Crystal  Space group  System  Method  Remark  Result  expt.
trigonal ordered Ga0.5Al0.5As0.25P0.75  P3m1  -  PET-OMat-S (machine-learned potential)  -  average volume per atom 21.6 Å^3/atom  -
ceria (CeO2)  Fm-3m  -0.75% uniaxial strain along [001]  PET-OMat-S+D3(BJ) (machine-learned potential)  -  average volume per atom 13.3 Å^3/atom  unstrained CeO2 (Fm-3m): volume 13.20 Å³/atom (diffraction)
monoclinic ordered Sn0.375Ge0.625  Cm  +1% biaxial strain in the (001) plane  PBEsol  without LO-TO splitting  maximum zone-center phonon frequency (no LO-TO splitting) 252 cm-1  -
orthorhombic CuHf2B2  Cmmm  -  PBEsol  -  isotropic aggregate VP 5.395 km/s; vt (polycrystal) 3.150 km/s; Debye temperature from elastic constants 449.0 K  -
monoclinic ordered Hg0.5Zn0.5Te0.25S0.75  Cm  -  optPBE-vdW  without LO-TO splitting  maximum zone-center phonon frequency (no LO-TO splitting) 281 cm-1  -
Ba2BeN2  I4/mmm  -  PET-MAD-S 1.6 (machine-learned potential)  -  average lattice thermal conductivity at 300 K 3.361 W/mK; lattice contribution to the thermal conductivity normal to the c axis at 300 K 3.150 W/mK; c-axis component of the lattice thermal conductivity tensor at 300 K 3.784 W/mK; average lattice thermal conductivity of the isotopically pure crystal at 300 K 3.368 W/mK  -
rhombohedral ordered In0.5Al0.5P0.75As0.25  R3m  +2% uniaxial strain along [0001]  r2SCAN  -  E_strain 3.839 meV/atom; uniaxial normal stress (compression negative) 2.607 GPa  -
tetragonal Al5Rh4Ta  P4/mmm  -  PBEsol  -  resistivity ρ at 300 K 13.5 μΩ cm  -
YNiB2  Amm2  +2.25% uniaxial strain along [100], other dimensions held  HSE06  -  computed bandgap 0.00 eV  -
wurtzite InN  -  -  BEEF-vdW  -  average volume per atom 16.3 Å^3/atom  volume 15.39 Å³/atom (diffraction)
rhombohedral Sr4K  R-3m  -  PET-OMAD-S (machine-learned potential)  -  lowest zone-center optical phonon frequency (negative if imaginary) 55.51 cm-1  -
TiSiC2  R3m  -  HISS  -  average volume per atom 11.5 Å^3/atom  -
CdHgTe2  I-42d  -  r2SCAN  -  Voigt–Reuss–Hill shear modulus 13.91 GPa; VRH-averaged elastic modulus E 37.44 GPa; C11 51.18 GPa; C12 34.87 GPa; C13 34.93 GPa  -
tetragonal PdTa  P4/mmm  -  PBEsol  -  average volume per atom 15.8 Å^3/atom  -
trigonal Sn2ZrSe6  P-3m1  -  rev-vdW-DF2  -  lowest zone-center optical phonon frequency (negative if imaginary) 16.12 cm-1  -
PbCdS2  R-3m  -  r2SCAN  -  computed direct band gap 1.523 eV  -
orthorhombic FeKCsGeTe4  I222  -  r2SCAN  -  frequency of the highest optical mode at Γ in the computed cell 248.8 cm-1; highest spin moment of any atom 3.523 μB; excess enthalpy over a mechanical mixture of I-42m K2FeGeTe4 and I-42m Cs2FeGeTe4 11.03 meV/atom  -
trigonal Rh4S3OCl4  P3m1  -  BEEF-vdW  doubtful: it relaxed to a cell whose proportions differ from the given one's by over 8%  average volume per atom 20.1 Å^3/atom  -
cubic TiZn6O8  Fm-3m  -  r2SCAN  -  hole conductivity effective mass (directional harmonic mean) 0.872 m_e  -
tetragonal SnAuCu  I4mm  -  PBEsol  without LO-TO splitting  maximum zone-center phonon frequency (no LO-TO splitting) 183 cm-1  -
rhombohedral BaGeTe2  R-3m  -  PET-MAD-S 1.6 (machine-learned potential)  -  Voigt–Reuss–Hill shear modulus 22.40 GPa; VRH-averaged elastic modulus E 56.98 GPa; C11 66.29 GPa; C12 20.31 GPa; C13 34.12 GPa; C33 67.58 GPa  -
Ta3NbHf2C6  P3m1  -  OFR2  -  DOS within ~0.4 eV of EF 0.294 states/eV per atom  -
monoclinic ordered Mg1.5Cd0.5OS  C2  -  PBEsol  -  formation energy -1.69 eV/atom  -
trigonal ordered Ba0.5Sr0.5CuGa  P-3m1  -  HSE06  -  C33 43.17 GPa; C44 10.61 GPa; ν_VRH 0.391; isotropic aggregate VP 3.130 km/s; vt (polycrystal) 1.326 km/s; Debye temperature from elastic constants 150.5 K  -
orthorhombic Mn6Ta3ZrHf2  Cmmm  -  SevenNet-l3i5 (machine-learned potential)  -  bulk elastic modulus 176 GPa  -
cubic NbTl3Se4  I-43m  -  HSE06  -  computed bandgap 2.88 eV  -
tetragonal WTa2  P4/nmm  -  r2SCAN  -  average volume per atom 17.2 Å^3/atom  -
tetragonal InTlSeCl6  I-4  -  HSE06  -  computed direct band gap 3.155 eV  -
LiRh2Si  Fm-3m  -  r2SCAN  -  lowest zone-center optical phonon frequency (negative if imaginary) 230.0 cm-1  -
NaYRuH6  F-43m  -  PBEsol  -  static dielectric constant ε0 12.2  -
tetragonal Cu3Ge  I4/mmm  -  PBEsol  -  resistivity ρ at 300 K 7.3 μΩ cm  -
tetragonal CuW4  I4/m  -  LDA  doubtful: the average over energy may be far from the value at the Fermi level itself, and can even change the other way  DOS within ~0.2 eV of EF 0.726 states/eV per atom  -